First-principles data

Formula & Symmetry & Case & measured & Functional & Remark & Result \\
\hline
HfZrSiGeO8 & I-4 & +2.25% shear strain between [110] and [001] & - & GGA-PBE & - & calculated band gap 4.0 eV \\
Cr3NiO8Zn & Cmc21 & - & - & PBE+U & - & net moment 0.3 μB/atom \\
MnCoSb6 & C2/m & - & - & GGA-PBEsol & - & volume 24 Å³/atom \\
CoO2Zn & P3m1 & - & - & r²SCAN & not the ground state & net moment 0.8 μB/atom \\
Al2B4N3Sb3 & P3m1 & - & - & rev-vdW-DF2 & - & volume 14 Å³/atom \\
fcc Cu & - & - & - & TPSS & - & density of states within about 0.2 eV of the Fermi level 0.296 states/eV per atom; mean Fermi velocity 11.06 10⁵ m/s \\
Na2O & Pn-3m & lattice fixed to that of Ag2O & - & GGA-PBEsol & - & lowest optical phonon at the zone centre (negative if imaginary) -150.2 cm⁻¹ \\
ordered Zr0.5Ti0.5SnSe4 & P2/m & - & - & GGA-PBEsol & - & density of states within about 0.4 eV of the Fermi level 0.324 states/eV per atom \\
rock-salt INa & - & - & volume 33.90 Å³/atom (diffraction) & r²SCAN+D3(BJ)-ATM & - & volume 33 Å³/atom \\
Cd4EuZn & P-62m & - & - & PBE+U & - & energy of formation -0.2 eV/atom \\
Mg2PdPt & Fm-3m & -0.5% uniaxial deformation along [111] & - & r²SCAN & - & density of states within about 0.2 eV of the Fermi level 0.347 states/eV per atom; mean Fermi velocity 8.154 10⁵ m/s; energy relative to the unstrained cell 0.236 meV/atom; uniaxial stress, positive in tension -0.954 GPa \\
Ta2NbCo9 & P4/mmm & - & - & GGA-PBE & - & lattice constant a 3.638 Å; lattice constant c 10.91 Å; density 11.32 g/cm³; mean distance to the nearest neighbour 2.571 Å; shortest distance from Nb to its first shell of neighbours 2.569 Å; longest distance from Nb to its first shell of neighbours 2.573 Å \\
FePt2Ni & P4/mmm & -2% uniaxial strain along [001] & - & revPBE & - & density of states within about 0.2 eV of the Fermi level 0.796 states/eV per atom; mean Fermi velocity 3.737 10⁵ m/s; spin polarisation near the Fermi level -53.93 %; largest spin moment on one atom 3.172 μB \\
ordered GeS0.5Se0.5 & Pmn21 & - & - & rev-vdW-DF2 & - & volume 22 Å³/atom \\
Al3Co & Pm-3m & +3% uniaxial deformation along [111], cell otherwise fixed & - & MEAM (force field) & - & energy relative to the unstrained cell 7.567 meV/atom; uniaxial stress, positive in tension 5.657 GPa \\
rutile O2W & - & - & O2W (P21/c): volume 11.09 Å³/atom (diffraction) & PET-MAD-S 1.6 (machine-learned potential) & - & volume 11 Å³/atom \\
Ca2PF & R-3m & - & - & HSE06@PBE & - & calculated band gap 1.8 eV \\
O6SnSr2Ti & I4/m & - & - & r²SCAN & - & calculated band gap 3.6 eV \\
ReNiBi & F-43m & - & - & MACE-MPA-0 (machine-learned potential) & without LO-TO splitting & top optical phonon 171 cm-1 \\
ordered W0.5Mo0.5SSe & P-6m2 & -3% (0001) biaxial strain & - & GFN1-xTB (tight binding) & doubtful: it relaxed to a cell whose proportions differ from the given one's by over 8% & volume 17 Å³/atom \\
gamma-GeTe & Pnma & +6.75% shear strain between [001] and [010] & - & rev-vdW-DF2 & - & energy relative to the unstrained cell 22.03 meV/atom; shear stress 3.883 GPa \\
O6RuSr2Ti & I4/m & - & - & GGA-PBE & doubtful: it includes the strain energy of another functional's geometry & energy of formation -2.7 eV/atom \\
ordered Na0.5Li0.5TaO3 & R3 & - & - & GGA-PBE & - & elastic constant C13 62.58 GPa; elastic constant C33 220.9 GPa; elastic constant C44 64.53 GPa; Poisson's ratio (Hill average) 0.225; longitudinal speed of sound in a polycrystal 5.399 km/s; transverse speed of sound in a polycrystal 3.215 km/s \\
N2TaV & Pmm2 & - & - & GGA-PBE & - & volume 10 Å³/atom \\
Cu2Re2PAs & P4mm & on the lattice of Cu2Mn2PAs & - & GGA-PBEsol & - & mean distance to the nearest neighbour 2.348 Å; mean distance from the Re site to its first shell of neighbours 2.699 Å \\
Zn2SnSiO6 & R3 & - & - & GGA-PBEsol & - & mean electron mass 0.24 m_e \\
LuTbTe2 & R-3m & - & - & PET-OMat-S (machine-learned potential) & - & bulk modulus 62 GPa \\
CaZnO2 & P3m1 & - & - & GGA-PBEsol & - & bulk modulus 100 GPa \\
GeSb2Se2Te2 & - & sheet, +2% uniaxial strain in its plane, at right angles to a shortest lattice vector, other dimensions held & - & r²SCAN & - & mean electron mass 0.16 m_e \\
ordered ScIn0.5Ga0.5O3 & R3 & -0.75% uniaxial deformation along [11-20] & - & GGA-PBE & - & mean transverse strain 0.256 % \\
AgBr4Li3 & R-3m & - & - & GGA-PBEsol & - & energy of formation -1.3 eV/atom \\
ordered Ge0.5Si2.5N4 & Pm & - & - & r²SCAN & without LO-TO splitting & top optical phonon 1060 cm-1 \\